V2AlC MAX phase (space group P63/mmc), -0.5% biaxial strain in the (11-20) plane by LDA -> density of states within about 0.2 eV of the Fermi level 0.535 states/eV per atom, energy relative to the unstrained cell 0.798 meV/atom, mean in-plane stress, positive in tension -2.183 GPa
YIn4As5 (space group I-4m2) by optB86b-vdW (remark: doubtful: it includes the strain energy of another functional's geometry) -> energy of formation -0.3 eV per atom
Cu₂HgSnTe₄ (space group I4̄2m), +2.25% (001) biaxial strain, out-of-plane dimension fixed by PET-MAD-S 1.6 (machine-learned potential) (remark: without LO-TO splitting) -> top optical phonon 171 cm⁻¹
HfSnS₂Se₂ (space group Cm) by rVV10 -> lowest optical phonon at the zone centre (negative if imaginary) 30.26 cm⁻¹
Mg2La2Ag3AuIn2 (space group C2) by SevenNet-0 (machine-learned potential) (remark: without LO-TO splitting) -> top optical phonon 205 cm⁻¹
Ag₂HgBr₂I₂ (space group P1) by AM05 -> energy of formation -0.5 eV per atom
wurtzite beryllium selenide, sheared by +3% between the [11̄00] and [112̄0] axes by r2SCAN (remark: without LO-TO splitting) -> top optical phonon 561 cm⁻¹ [lab value: BeSe (F-43m): highest zone-centre phonon = 501 cm⁻¹ (film, Raman scattering)]
V₄WRu (space group P4/mmm) by optB88-vdW -> density of states within about 0.2 eV of the Fermi level 0.600 states/eV per atom
Mg₂ZnO₃ (space group P4/nmm), +3% [100] uniaxial strain by AM05 -> volume 10 Å³ per atom
HfS (space group I41md) by HSE06 (remark: without LO-TO splitting) -> top optical phonon 363 cm⁻¹
K₆Hg₃O (space group C2/m), 3 GPa by PBEsol -> density of states within about 0.2 eV of the Fermi level 0.500 states/eV per atom
ZrNi₂ (space group Fd3̄m) by vdW-DF-cx -> energy of formation -0.4 eV per atom
Pt5Ga (space group P-1) by PET-OMat-S (machine-learned potential) -> highest zone-centre vibration of the computed cell 179.0 cm⁻¹
Ba₃GaO₅ (space group I4/mcm) by WC (remark: doubtful: it includes the strain energy of another functional's geometry) -> energy of formation -2.5 eV per atom
SrZrO3 (space group Pnma) by r²SCAN50 -> calculated band gap 8.7 eV
LaZr₃ (space group Pmm2) by MACE-MPA-0 (machine-learned potential) -> shear modulus (Hill average) 22.68 GPa, Young's modulus (Hill average) 60.80 GPa, Poisson's ratio (Hill average) 0.340, longitudinal speed of sound in a polycrystal 3.731 km/s, transverse speed of sound in a polycrystal 1.836 km/s, elastic Debye temperature 208.6 K